According to r2SCAN+rVV10, triclinic AuSeO$_{3}$ (P$\bar{1}$) has a calculated minimum vertical band gap in the presence of SOC of 1.38 eV. According to r2SCAN+rVV10, tetragonal LiUO$_{2}$(PO$_{4}$)·4H$_{2}$O (P4/n) has a calculated minimum vertical band gap in the presence of SOC of 2.59 eV. At the r2SCAN level, cubic Ba$_{2}$ZnUO$_{6}$ (Fm$\bar{3}$m) shows a calculated minimum vertical band gap in the presence of SOC of 1.63 eV. According to r2SCAN, cubic TiSnF$_{6}$ (Fm$\bar{3}$m) has a calculated minimum vertical band gap in the presence of SOC of 2.78 eV. At the r2SCAN level, SrHfV2O8 (C2/m) shows a calculated minimum vertical band gap in the presence of SOC of 3.56 eV. According to r2SCAN+rVV10, triclinic ZnGa$_{2}$Te$_{2}$Se$_{2}$ (P1) has a calculated minimum vertical band gap in the presence of SOC of 1.53 eV. According to r2SCAN+rVV10, monoclinic Cu$_{2}$CdGeTeSe$_{3}$ (Cm) has a calculated minimum vertical band gap in the presence of SOC of 0.07 eV. According to r2SCAN, monoclinic tantalum pentoxide (C2/m) has a calculated minimum vertical band gap in the presence of SOC of 3.57 eV. When Ta2O5 (Amm2) is measured, the band gap is 4.0 eV (powder, diffuse reflectance). According to r2SCAN+rVV10, matlockite-type barium fluoroiodide (P4/nmm) has a calculated minimum vertical band gap in the presence of SOC of 4.06 eV. At the r2SCAN level, K4UO2(PO4)2 (P42/nmc) shows a calculated minimum vertical band gap in the presence of SOC of 2.28 eV. According to r2SCAN, Hf(CN2)2 (Pbcn) has a calculated minimum vertical band gap in the presence of SOC of 3.11 eV. According to r2SCAN+rVV10, tetragonal BiGa$_{2}$Se$_{4}$ (P4/nnc) has a calculated minimum vertical band gap in the presence of SOC of 1.83 eV. According to r2SCAN, Ga4SnS7 (Pc) has a calculated minimum vertical band gap in the presence of SOC of 2.91 eV. In experiments on Ga4SnS7 (Pc), the band gap is 3.1 eV (monoclinic). At the r2SCAN level, monoclinic BaI$_{2}$·2H$_{2}$O (C2/c) shows a calculated minimum vertical band gap in the presence of SOC of 4.22 eV. At the r2SCAN+rVV10 level, tetragonal thallium gallium diselenide (I4/mcm) shows a calculated minimum vertical band gap in the presence of SOC of 0.53 eV. At the r2SCAN level, cubic Hg$_{2}$Zn$_{2}$OF$_{6}$ (Fd$\bar{3}$m) shows a calculated minimum vertical band gap in the presence of SOC of 1.15 eV. At the r2SCAN level, monoclinic CaGaTaO$_{5}$ (C2/c) shows a calculated minimum vertical band gap in the presence of SOC of 4.22 eV. At the r2SCAN level, monoclinic OsPS (P2$_{1}$/c) shows a calculated minimum vertical band gap in the presence of SOC of 1.37 eV. At the r2SCAN+rVV10 level, hexagonal molybdenum ditelluride (P$\bar{6}$m2) shows a calculated minimum vertical band gap in the presence of SOC of 0.94 eV. As measured, MoTe2 (P63/mmc) has a smallest direct gap of 1.06 eV (spectroscopic ellipsometry). At the r2SCAN level, tetragonal TiSnO$_{4}$ (I$\bar{4}$m2) shows a calculated minimum vertical band gap in the presence of SOC of 3.13 eV. At the r2SCAN level, triclinic ZnTaO$_{3}$F (P$\bar{1}$) shows a calculated minimum vertical band gap in the presence of SOC of 4.89 eV. According to r2SCAN, monoclinic AgSnF$_{5}$ (C2/c) has a calculated minimum vertical band gap in the presence of SOC of 1.76 eV. According to r2SCAN+rVV10, cubic Tl$_{3}$NbS$_{4}$ (I$\bar{4}$3m) has a calculated minimum vertical band gap in the presence of SOC of 2.46 eV. Experimentally, Tl3NbS4 (I-43m) has a band gap of 2.58 eV. At the r2SCAN+rVV10 level, trigonal Pb$_{2}$Bi$_{2}$Se$_{5}$ (P$\bar{3}$m1) shows a calculated minimum vertical band gap in the presence of SOC of 0.15 eV.